Computed values

[EV93] Fr2MoCuI6 [#225] (remark: not the ground state): calculated band gap = 0.37 eV
[PET-OMat-S (machine-learned potential)] BaZn4GeSi2 [#123]: lowest optical phonon at the zone centre (negative if imaginary) = 49.73 cm⁻¹
[DFT (PBEsol)] tungsten diarsenide (WAs2) [#12], +0.5% biaxial strain in the (001) plane: density of states within about 0.2 eV of the Fermi level = 0.395 states/eV per atom, energy relative to the unstrained cell = 0.826 meV/atom, mean in-plane stress, positive in tension = 1.505 GPa
[SOGGA] Ag2ZnPbS4 [I-4], -1.5% biaxial strain in the (001) plane (remark: doubtful: differences from other cells or methods may come from unequal k-meshes, smearings or other settings): lowest optical phonon at the zone centre (negative if imaginary) = 29.46 cm⁻¹
[r2SCAN meta-GGA] Na2LiInBr4Cl2 [#1]: volume = 28.1 Å³ per atom
[r2SCAN meta-GGA] YHSSe [#11]: static dielectric constant = 11.0
[r2SCAN meta-GGA] NiPd3Si8 [Pm-3m]: lattice constant a = 5.679 Å, density = 5.465 g/cm³, mean distance to the nearest neighbour = 2.397 Å
[rVV10] MnPd2O6 [P-31m]: volume = 11.4 Å³ per atom
[DFT (PBEsol)] Mg2CdZnO4 [#8], +0.5% biaxial strain in the (001) plane: static dielectric constant = 8.3
[DFT (PBEsol)] cubic germanium(II) selenide: volume = 21.4 Å³ per atom; vs lab value: GeSe (Pnma): volume = 22.57 Å³/atom (diffraction)
[SOGGA] ordered Ti0.25Zr0.75 [#25] (remark: doubtful): mean Fermi velocity = 2.508 10⁵ m/s
[DFT-LDA] AuPd [#187]: density of states within about 0.2 eV of the Fermi level = 0.631 states/eV per atom, mean Fermi velocity = 5.241 10⁵ m/s, Drude plasma energy (mean over directions) = 6.032 eV, Drude plasma energy (in the basal plane) = 6.419 eV, Drude plasma energy (along c) = 5.169 eV, resistivity times mean free path, ρλ (mean over directions) = 8.712 10⁻¹⁶ Ω m²